Q: What does PET-OMat-S (machine-learned potential) give for Ga₃In₄BN₈ (space group P3m1)?
A: The ΔHf is -0.05 eV atom⁻¹.

Q: What does PBEsol give for ScRhInAl₄ (space group P4/mmm)?
A: The theoretical VBM–CBM gap is 0.00 eV.

Task: estimate the PBEsol result for SnBrCl (space group Cmmm).
Answer: theoretical Eg (direct) 1.773 eV

Task: estimate the r2SCAN+D4+SOC result for Cs₂NaNF₆ (space group Fm-3m) (at 6 GPa).
Answer: theoretical VBM–CBM gap 3.23 eV

Q: What does PBEsol+DMFT give for MnFe₂Ni (space group P4/mmm) (ε_biax = -0.8% in the (001) plane)?
A: The theoretical VBM–CBM gap is 0.00 eV.

Task: estimate the HSE06+D3(BJ) result for Si₃Bi₄ (space group P-43m).
Answer: theoretical VBM–CBM gap 0.40 eV

Q: What does r2SCAN give for Ba₂ZnO₃ (space group Immm) (-1% [100] uniaxial strain) (remark: doubtful)?
A: The direction-averaged hole mass mh (harmonic mean) is 1.662 m_0.

Task: estimate the WC result for SrNa₂SiTe₄ (space group I222).
Answer: direction-averaged hole mass mh (harmonic mean) 0.675 m_0

Q: What does r2SCAN give for Sc₂SSe₂ (space group C2/m)?
A: The V/N is 23.2 Å³/atom.

Task: estimate the HSE06 result for Al2SSeTe (space group Cm).
Answer: ΔHf -0.87 eV atom⁻¹

Q: What does HSE06 give for Hf4CrAlN2 (space group P-6m2) (remark: doubtful: it includes the strain energy of another functional's geometry)?
A: The ΔHf is -0.77 eV atom⁻¹.

Task: estimate the SCAN result for SbTe (space group Fm-3m).
Answer: theoretical VBM–CBM gap 0.00 eV

Task: estimate the HSE06 result for CaPbTl₂Se₂I₂ (space group R3m).
Answer: theoretical VBM–CBM gap 1.64 eV

Task: estimate the PBEsol result for Fe₅Si (space group P-3m1).
Answer: magnetization M 1.57 Bohr magnetons per atom

Q: What does HISS give for Ta₂PdS₆ (space group C2/m) ((001) plane strained biaxially by +1.5%, remaining dimensions unchanged)?
A: The theoretical VBM–CBM gap is 0.78 eV.
When Ta2PdS6 (C2/m) is measured, the band gap is 0.82 eV (nanostructure, 3 layers).

Q: What does HSE06 give for 33R-SiC (space group R3m) (at 12 GPa)?
A: The theoretical Eg (direct) is 4.183 eV.
As measured, SiC (3C, F-43m) at ambient pressure has a smallest direct gap of 6.0 eV (298 K).

Task: estimate the HSE06 result for Ta3NbO10 (space group Cm).
Answer: smallest first-neighbour distance of oxygen 1.865 Å and first-shell O bond distance (max.) 2.197 Å

Task: estimate the SevenNet-0 (machine-learned potential) result for CoPd₂Ni₆ (space group C2/m).
Answer: ΔHf 0.08 eV atom⁻¹

Q: What does r2SCAN give for MnIr₄CuCd₂ (space group P4/mmm)?
A: The mean density of states in a window of roughly ±0.4 eV centred on EF is 1.041 states/eV per atom, the spin polarization ratio near the Fermi energy is -11.09 % and the maximum site-projected spin moment is 3.797 μB.

Task: estimate the LDA result for NbW (space group P4/mmm).
Answer: mean density of states in a window of roughly ±0.4 eV centred on EF 0.700 states/eV per atom

Task: estimate the PBEsol result for Cu₃AgZn₂Si₂Te₈ (space group C2) (ε_biax = +0.5% in the (010) plane).
Answer: median ħω of optical transitions 2.992 eV, strain energy Es 0.248 meV per atom and mean in-plane stress (negative in compression) 0.315 GPa

Q: What does r2SCAN give for SO₂ (space group Aea2)?
A: The direction-averaged hole mass mh (harmonic mean) is 1.810 m_0.

Task: estimate the vdW-DF2 result for MgY₃Ga₂ (space group P4/mmm).
Answer: V/N 25.5 Å³/atom

Task: estimate the PBEsol result for Li6AsBi (space group P-6m2).
Answer: single-crystal elastic constant C33 80.72 GPa, single-crystal elastic constant C44 17.60 GPa, Poisson's ratio νH in the Hill approximation 0.178, aggregate compressional wave velocity VP 4.152 km s⁻¹, transverse acoustic velocity vT in polycrystalline form 2.598 km s⁻¹ and Debye temperature (elastic) 324.1 K